According to r2SCAN meta-GGA, orthorhombic Ti2W4Ni3B6 (Immm) has a crystal density of 11.62 g/cm3, an E_hull (compound itself excluded from the hull) of 19 meV per atom and an electronic density of states at the Fermi level N(EF) of 0.33 per eV per atom.
According to r2SCAN meta-GGA, rhombohedral NaCaPd6Ge (R3m) has an atomic volume of 18 Å3/atom.
According to r²SCAN+U+rVV10, trigonal FeF2 (P-3m1) has a ΔHf of -2.5 eV per atom. As measured, FeF2 (P42/mnm) has a formation enthalpy of -712 kJ/mol (298 K, thermochemical tables).
According to r²SCAN+rVV10, BaCuSeI (Cc) has a crystal density of 5.41 g/cm3, an E_hull (compound itself excluded from the hull) of 155 meV per atom and an energy of cohesion of 3.92 eV per atom.
At the r²SCAN linear response level, orthorhombic CsYMnSe3 (Cmcm) shows a spin-wave bandwidth (linear response) of 27 meV, a θCW (linear response) of -278 K and a spin-wave velocity (linear response) of 16.8 km s⁻¹.
According to GGA-PBE, cubic Li7Ag5Sb4 (P-43m) has a ΔHf of -0.4 eV per atom.
According to r²SCAN+U, rhombohedral NiWMoO7 (R3) (remark: the magnetic order is undecided) has a highest magnetic moment on any atom of 1.72 μB, a net magnetization of 0.13 T and an E(lowest non-FM order) − E(FM) of 0.0 meV per magnetic atom.
According to PBE0, rhombohedral HSi2O3Cl (R3) has an Eg (PBE0) of 8.59 eV.
At the r²SCAN+U level, monoclinic LiMnWCl6 (C2) shows a ΔHf of -1.5 eV per atom.
According to r²SCAN+U, CaNiSi2O6 clinopyroxene has a shear modulus of 69.6 GPa and a Young's modulus of 176 GPa.
According to r2SCAN meta-GGA, hexagonal LiTi5Ga3 (P63/mcm) has a highest magnetic moment on any atom of 0.49 μB, a net magnetization of 0.00 T, an unsigned degree of spin polarisation at EF of 0.0 % and an E(lowest non-FM order) − E(FM) of -6 meV per magnetic atom.
At the RPBE level, NaSbO3 (R-3c) (compare: structure) shows a RPBE equilibrium volume of 12.32 Å3/atom and a ΔEf (RPBE) of -1.328 eV per atom. When NaSbO3 (R-3) is measured, the volume is 12.92 Å³/atom (diffraction).
According to r2SCAN meta-GGA, triclinic ordered CuAs0.5P1.5 (P-1) has an atomic volume of 17 Å3/atom.
At the PBEsol+DMFT at 600 K with U = 7 eV level, perovskite-type CdVO3 (u: 7.0, double counting: following, kelvin: 600) shows a relative DMFT spectral weight of the magnetic ions at the poorer gap edge (taken as 0 for no gap or a gap set by a wide band) of 0.0 %.
At the r2SCAN meta-GGA level, hexagonal MnFeAs (P-62m) shows a shear modulus of 48 GPa and a Young's modulus of 120 GPa.
At the r²SCAN+rVV10 level, Na4Ti11O24 (P21/m) shows a shear modulus of 33 GPa and a Young's modulus of 85 GPa.
According to r²SCAN+rVV10, tetragonal KNiPS4 (P42/mnm) has an atomic volume of 26 Å3/atom.
At the r²SCAN+rVV10 level, orthorhombic K2PtS2 (Immm) shows an exothermicity of the O2 uptake reaction of 5.07 eV per molecule and a gravimetric O2 uptake in the first step of 19.0 %.
At the r²SCAN+U level, triclinic Pr8Mn7O24 (P-1) shows a ΔHf of -2.9 eV per atom.
At the r²SCAN+rVV10 level, monoclinic NaNi2AlO6 (P2/m) shows a crystal density of 3.96 g/cm3 and an energy of cohesion of 4.94 eV per atom.
According to r²SCAN+rVV10, tetragonal Ba2InO3Cl (P4/nmm) has a crystal density of 5.90 g/cm3, an E_hull (compound itself excluded from the hull) of -31 meV per atom and an energy of cohesion of 5.08 eV per atom.
According to r2SCAN meta-GGA, tetragonal ThMn2P2 (I4/mmm) has a crystal density of 7.84 g/cm3, an energy of cohesion of 4.79 eV per atom and an electronic density of states at the Fermi level N(EF) of 0.529 per eV per atom.
According to r2SCAN meta-GGA, orthorhombic YAcO2Cl2 (Imma) has an atomic volume of 20 Å3/atom.
At the GGA-PBE level, orthorhombic Ta12O7 (Cmmm) (non-spin-polarized) shows an atomic volume of 14 Å3/atom.
At the r2SCAN meta-GGA level, tetragonal Pt2AuCd3 (P4/mmm) shows a magnetic moment per atom of 0.0 Bohr magnetons per atom.
At the r2SCAN meta-GGA level, triclinic Mg3Fe3Ti2O12 (P1) shows a calculated Eg (direct) of 0.96 eV.
According to GGA-PBE, ScNiAs (P-62m) has a crystal density of 6.40 g/cm3, an E_hull (compound itself excluded from the hull) of 33 meV per atom, an energy of cohesion of 4.93 eV per atom and an electronic density of states at the Fermi level N(EF) of 0.34 per eV per atom.
At the r2SCAN meta-GGA level, triclinic Y2Pt3Si (P-1) (non-spin-polarized) shows an atomic volume of 19 Å3/atom.
According to r2SCAN meta-GGA, hexagonal Au2InBi (P-6m2) has a K0 of 83 GPa.
According to HSE06 hybrid DFT, AlVO4 (F-43m) has a calculated band gap of 5.0 eV.
According to r2SCAN meta-GGA, trigonal RbK2GdV2O8 (P-3m1) has a highest magnetic moment on any atom of 6.85 μB, a net magnetization of 0.34 T and an E(lowest non-FM order) − E(FM) of 0.0 meV per magnetic atom.
According to r2SCAN meta-GGA, tetragonal K2MoF6 (I4/mmm) has an atomic volume of 16 Å3/atom.